## ordered Cr3Al0.5Ga0.5N (space group Fm-3m, no. 225)
r2SCAN results
volumetric mass density: 6.632 g/cc
mean nearest-neighbour distance: 2.055 angstrom
a-axis length: 7.591 angstrom
avg. NN distance at the Cr site (2 neighbors): 1.898 angstrom

## MnCo4Al2In (space group Pmmm)
LDA results
remark: doubtful: it includes the strain energy of another functional's geometry
ΔHf: -0.22 eV per atom

## Si6CSn2Ge3 (space group C2, no. 5), biaxial ε∥ = +0.8%, (001) plane
r2SCAN results
remark: without LO-TO splitting
highest Γ-point phonon frequency: 627 1/cm

## Zn3STe2 (space group P3m1, no. 156)
HSE06 results
computed Eg (direct): 1.367 eV

## Cd4BeTe5 (space group Imm2, no. 44)
r2SCAN results
remark: without LO-TO splitting
highest Γ-point phonon frequency: 429 1/cm

## Sr2ScO4 (space group I4/mmm, no. 139)
HSE06 results
remark: doubtful: the average over energy may be far from the value at the Fermi level itself, and can even change the other way
density of states N(E) averaged over approximately EF ± 0.2 eV: 0.771 states/eV per atom

## Cs2LaBiTe4 (space group P2/m, no. 10)
SG4 results
hole effective mass (harmonic mean over directions): 0.561 m₀

## Ag4Al4S5O3 (space group P1)
PBEsol results
bulk elastic modulus: 62 GPa

## Mo4ZnAlC2 (space group P-6m2)
r2SCAN results
volume: 13.2 A^3/atom

## Li2SnO3 (space group Cmmm, no. 65)
TPSS results
volume: 10.6 A^3/atom

## NbVN2 (space group Pmm2), 1 + 1 superlattice
HSEsol results
elastic Debye temperature θD: 928.3 K

## MgCu4P2 (space group P4_2/mnm, no. 136), biaxial ε∥ = -0.8%, (001) plane
SevenNet-0 (machine-learned potential) results
wavenumber of the lowest-lying optical phonon at the Brillouin zone centre (negative if imaginary): 70.80 1/cm

## w-BN
BLYP results
volume: 6.2 A^3/atom
experiment: BN (F-43m): volume = 5.91 Å³/atom (diffraction)

## Sc4Bi3SbSe4 (space group I4mm, no. 107)
N12 results
volume: 23.8 A^3/atom

## AuCd-type MoIr, -2% [001] uniaxial strain
r2SCAN results
remark: without LO-TO splitting
highest Γ-point phonon frequency: 236 1/cm

## ordered In0.5Ga0.5P0.25Sb0.75 (space group P3m1, no. 156), -1.6% [0001] uniaxial strain
PET-OMAD-S (machine-learned potential) results
remark: without LO-TO splitting
highest Γ-point phonon frequency: 307 1/cm

## ordered Sc0.5Al0.5N (space group P4/mmm, no. 123), under 1.5 GPa pressure
vdW-DF3-opt1 results
volume: 9.9 A^3/atom

## MgSc2HfN4 (space group P2/m, no. 10)
MS0 results
ΔHf: -1.79 eV per atom

## chalcopyrite CuTlTe2, biaxial ε∥ = -0.5%, (001) plane
PBEsol results
volume: 30.5 A^3/atom

## NiPt2Pd (space group P4/mmm, no. 123)
PBEsol results
remark: without LO-TO splitting
highest Γ-point phonon frequency: 250 1/cm

## CrCuTe4 (space group P2/m, no. 10)
MACE-MPA-0 (machine-learned potential) results
wavenumber of the lowest-lying optical phonon at the Brillouin zone centre (negative if imaginary): 46.88 1/cm

## Al3PAs2 (space group I-4m2, no. 119)
GFN1-xTB (tight binding) results
C44: 41.22 GPa
Poisson's ratio (Hill): 0.301
estimated Vickers hardness (empirical correlation): 4.719 GPa
isotropic aggregate VP: 5.714 km s⁻¹
S-wave velocity of the polycrystalline material: 3.047 km s⁻¹
elastic Debye temperature θD: 364.3 K

## CoNi3Pt2 (space group P3m1, no. 156)
MACE-MPA-0 (machine-learned potential) results
volume: 12.9 A^3/atom

## TaPt2Se5Te (space group Cm, no. 8)
r2SCAN+D3(BJ) results
ΔHf: -0.49 eV per atom